DFT-PBEsol run on Co₂NiSi₆ (space group P3̄m1), 2 GPa finished: mean atomic volume = 12.5 Å³/atom
rev-vdW-DF2 run on HfSSe (space group P3m1), uniaxial [0001] strain of -3% finished: lowest Γ-point phonon frequency excluding acoustic modes (imaginary reported as negative) = 104.3 cm⁻¹
rigid-ion Morse (force field) run on Ba₂SrZr₃O₉ (space group Pmm2) (remark: doubtful; without LO-TO splitting) finished: maximum zone-center phonon frequency (no LO-TO splitting) = 880 cm⁻¹
DFT-PBE run on Cd₂SeSO₈ (space group Pm) finished: unit-cell parameter a = 4.992 Å, unit cell dimension b = 6.611 Å, length of lattice vector c = 5.013 Å, ρ = 4.659 g/cc, average distance from each atom to its closest neighbor = 1.700 Å, lattice angle β of the conventional cell = 92.05 deg
DFT-PBEsol run on KLaRuO₄ (space group I4mm), (001) plane strained biaxially by +1.5% finished: calculated Eg = 0.00 eV
DFT-PBEsol run on Sc₃InN₄ (space group C2/m), C2/m ordering, 46% unlike pairs finished: mean atomic volume = 11.5 Å³/atom
DFT-r2SCAN run on ZnSe finished: mean atomic volume = 22.8 Å³/atom [experimental value: volume = 22.76 Å³/atom (diffraction)]
DFT-r2SCAN run on CaBi₂Pb (space group P4/mmm) finished: unit-cell parameter a = 5.148 Å, length of lattice vector c = 4.632 Å, ρ = 8.998 g/cc, average distance from each atom to its closest neighbor = 3.463 Å, shortest center-to-vertex distance in the Bi coordination polyhedron = 3.463 Å, d_max from Bi to its first coordination shell = 3.640 Å
DFT-PBEsol run on Rb2PdC2 (space group P-3m1) finished: mean atomic volume = 25.8 Å³/atom [experimental value: volume = 26.30 Å³/atom (diffraction)]
vdW-DF-cx run on NaAgH₂O₂ (space group Pma2), (010) plane strained biaxially by -1.2% (remark: doubtful) finished: reciprocal of the direction-averaged inverse hole effective mass = 2.628 m0
DFT-PBE run on Mg₃ZnF₈ (space group Pmmm) finished: heat of formation = -3.21 eV per atom
PW91 run on GaTe, ultrathin sheet finished: IP = 5.35 eV
DFT-PBEsol run on wurtzite LiCl, (0001) plane strained biaxially by -1.6% finished: unit-cell parameter a = 3.820 Å, length of lattice vector c = 6.273 Å, ρ = 1.776 g/cc, average distance from each atom to its closest neighbor = 2.340 Å, shortest center-to-vertex distance in the Li coordination polyhedron = 2.340 Å, d_max from Li to its first coordination shell = 2.355 Å [experimental value: LiCl (P63mc): a = 3.852, c = 6.118 Å (film, 223 K, powder X-ray diffraction); unstrained LiCl (rock-salt, Fm-3m): density = 2.07 g/cm³]
HSE06@PBE run on BaSrF₄ (space group P4/mmm) finished: calculated Eg = 8.46 eV
DFT-PBEsol run on K₂AgI₃ (space group P3̄m1) finished: heat of formation = -1.14 eV per atom
rev-vdW-DF2 run on Ca₃P₂As₄Cl₄ (space group P3m1) finished: heat of formation = -0.81 eV per atom
DFT-r2SCAN run on Sn₄S₃Se₂Te₃ (space group Pm) (remark: doubtful: it includes the strain energy of another functional's geometry) finished: heat of formation = -0.28 eV per atom
DFT-r2SCAN run on half-Heusler TiNiSi finished: average electron effective mass = 0.89 m0
PET-OMat-S (machine-learned potential) run on hcp Cu (space group P63/mmc), -1.2% biaxial strain in the (11-20) plane finished: total energy per atom referenced to zero strain = 2.150 meV/atom, mean in-plane normal stress in the tension-positive convention = -2.358 GPa
DFT-r2SCAN run on CsRbMnCl₄ (space group I4mm), spin-paired calculation (remark: doubtful: it includes the strain energy of another functional's geometry) finished: E − EFM (FM-initialized reference) = 3761 meV per Mn atom
WC run on HgTe (space group P6₃/mmc) (remark: doubtful) finished: density of states N(E) averaged over approximately EF ± 0.2 eV = 0.225 states/eV per atom
GFN1-xTB (tight binding) run on 3C-SiC (space group F4̄3m) finished: E − E(P3m1) = -12.23 meV/atom
DFT-PBEsol run on SbTaO₄ (space group Cmmm) finished: average electron effective mass = 0.43 m0
PBE+D3 run on NaLaAu₄O₈ (space group I4̄) finished: calculated minimum direct energy gap = 1.595 eV
DFT-PBE run on MnPTe3, sheet finished: E_vac − EF = 4.48 eV
PET-OMat-S (machine-learned potential) run on Cd2SeTe (space group P3m1), -1.6% biaxial strain in the (0001) plane finished: total energy per atom referenced to zero strain = 3.711 meV/atom, mean in-plane normal stress in the tension-positive convention = -1.148 GPa
DFT (LDA) run on GaS, sheet, +1.2% biaxial strain in its plane finished: IP = 6.23 eV
PBE+D3(BJ) run on YBiTe₃ (space group R3m), (0001) plane strained biaxially by +1.6% finished: unit-cell parameter a = 4.392 Å, length of lattice vector c = 30.33 Å, ρ = 6.692 g/cc, average distance from each atom to its closest neighbor = 3.049 Å, shortest center-to-vertex distance in the Te coordination polyhedron = 3.007 Å, d_max from Te to its first coordination shell = 3.336 Å [experimental value: unstrained YBiTe3 (Bi2Te2S type, R-3m): density = 6.78 g/cm³ (directly measured density)]
vdW-DF-C09 run on CdN₂ (space group Pna2₁) finished: mean atomic volume = 12.0 Å³/atom
DFT-r2SCAN run on CaIrS₂O (space group Cmcm) finished: unit-cell parameter a = 3.603 Å, unit cell dimension b = 11.30 Å, length of lattice vector c = 8.013 Å, ρ = 6.360 g/cc, average distance from each atom to its closest neighbor = 2.267 Å, shortest center-to-vertex distance in the Ir coordination polyhedron = 2.180 Å
r2SCAN+rVV10 run on GeHg₂SnO₅ (space group P3m1), 3 GPa finished: calculated Eg = 0.00 eV
DFT-PBEsol run on Y6InAlN8 (space group C2/m), +1.5% uniaxial strain along [100], other dimensions held finished: calculated minimum direct energy gap = 0.804 eV